r2SCAN gives Ti2Hg4N (0001) in P-3m1, trigonal an E_surf of 0.3 J/m2. PBE predicts that VNi in P4/mmm, tetragonal has a mass density of 7.65 g/cc, a formation energy with respect to competing phases of 22 meV/atom, a cohesive energy of 5.26 eV/atom and a DOS at the Fermi level of 0.97 per eV per atom. HSE06 gives HgZr2TiS6 in P-3m1, trigonal a HSE06 band gap of 0.00 eV. PBEsol gives LaRhGe in Pnma, orthorhombic a magnetic moment of 0.0 μ_B/atom. HSE (32% exact exchange) gives carbon in −2%-strained Al32Ga16N48 an excess energy over the unstrained binary constituents of 53 meV per cation. r2SCAN predicts that Mg3Nb6O9F2 in P-3m1, trigonal has a K_0 of 170 GPa. r2SCAN predicts that ErCuSb2 in P4/nmm, tetragonal has an E_form of -0.7 eV/atom. r2SCAN+rVV10 gives chalcopyrite ZnSnP2 an E_form of -0.3 eV/atom. In experiments on it, the formation enthalpy is -86.6 kJ/mol. r2SCAN gives PaUAs4 in P21/m an average volume per atom of 22 Å³ per atom. r2SCAN gives MgGa (310) in I41/a, tetragonal a work function φ of 3.8 eV. the study of doping limits (r2SCAN+rVV10, against HSE06's band edges) predicts that ZrP2S7 in Fddd, orthorhombic has an n-type Fermi-level pinning position below the conduction band edge of -0.25 eV and a p-type doping limit above the VBM of -0.33 eV. r2SCAN+rVV10 predicts that Ac4Rh3P (100) in Pm-3m, cubic has an E_surf of 0.8 J/m2. VASP (r2SCAN) predicts that GaAs at strain ε = −0.31% (Ge content 1×10¹³ cm⁻³) (remark: the next with an even envelope) has an energy separation to the next level of 11.8 meV. r2SCAN+rVV10 predicts that Rb2SnO2 in P21/c, monoclinic has a magnetic moment of 0.0 μ_B/atom. r2SCAN+rVV10 gives Tl2TeI6 in P21/c, monoclinic an average volume per atom of 40 Å³ per atom. Measurements on Tl2TeI6 (P21/c) find a volume of 40.12 Å³/atom (diffraction). r2SCAN predicts that K2NiAs2 in Cmcm, orthorhombic has an E_form of -0.5 eV/atom. a hybrid's calculation of manganese's light (HSE06 ΔSCF on r2SCAN+U's structure, scaled to measurement) gives Ca(OH)2 in P-3m1, trigonal a Mn²⁺ photoluminescence (PL) energy of 1.63 eV. PBE gives MgPdAs in Pnma, orthorhombic a mass density of 6.44 g/cc, a formation energy with respect to competing phases of 15 meV/atom, a cohesive energy of 3.26 eV/atom and a DOS at the Fermi level of 0.40 per eV per atom. DD-r2SCANH with spin-orbit coupling gives Cs2HgO2 in I4/mmm, tetragonal a minimum direct energy gap less the fundamental gap with the dielectric-dependent hybrid DD-r²SCANH of 0.09 eV. r2SCAN+rVV10 gives Tl3CdCl5 in I4/mcm a magnetic moment of 0.0 μ_B/atom. PBE predicts that NbS2 in R3m has a magnetic moment of 0.0 μ_B/atom. r2SCAN predicts that BaBr2·2H2O in C2/c, monoclinic has an E_form of -1.6 eV/atom. In experiments on BaBr2·2H2O (C2/c), the formation enthalpy is -1366.1 kJ/mol for BaBr2(H2O)2 (298 K). r2SCAN gives C15 ScAl2 in Fd-3m, cubic a mass density of 3.05 g/cc, a formation energy with respect to competing phases of -52 meV/atom, a cohesive energy of 4.27 eV/atom and a DOS at the Fermi level of 0.56 per eV per atom. As measured, ScAl2 (Fd-3m) has a density of 3.017 g/cm³ (X-ray density). Our DFT code (PBEsol) gives Si: the Si(001) surface with 1 P and 1 H added, and 3 Si removed, structure 25076d a net change in energy since the start of -2.07 eV. r2SCAN+rVV10 predicts that Ca4Y6Pt7Si3 (001) in Amm2, orthorhombic has an E_surf of 0.8 J/m2. r2SCAN+rVV10 gives PdP2O6 in Pmna, orthorhombic an E_form of -1.9 eV/atom. PBE predicts that CsTh2Pa2As5 in R-3m, rhombohedral has a calculated E_gap of 0.0 eV. r2SCAN+U+rVV10 gives HgFe12O13Cl12 in Pm, monoclinic an E_form of -1.4 eV/atom. VASP (PBEsol) gives GaAs doped to 10^17.3 cm⁻³ with beryllium, grown at 900 °C in 10^−1 bar of hydrogen with the anion chemical potential a fraction 0.5 of the way from the anion-poor to the anion-rich limit, and subsequently annealed at 725 °C a common logarithm of the number of holes per cubic centimeter of 17.28, a log₁₀ of the solute saturation concentration in cm⁻³ of 20.77 and a chemical potential excess over saturation of -1.39 eV. r2SCAN gives Gd3Lu2Pt2Pb in I-42m, tetragonal (remark: the magnetic order is undecided) a magnetic moment of 2.9 μ_B/atom. Our DFT code (LDA) predicts that Zr on nitride planes Al·Al·Al·Al·Al·Al·Al·Al·Al·Ga·Ga·Ga on GaN at −2.4% strain, In in channel plane 3 (remark: planes in order from the GaN) has a buckling height of the least buckled nitride plane of 0.58 Å and a depth of the 2DEG in the channel of 5.61 Å. r2SCAN+U predicts that Ba2CaCrO6 in Fm-3m, cubic has an average volume per atom of 14 Å³ per atom.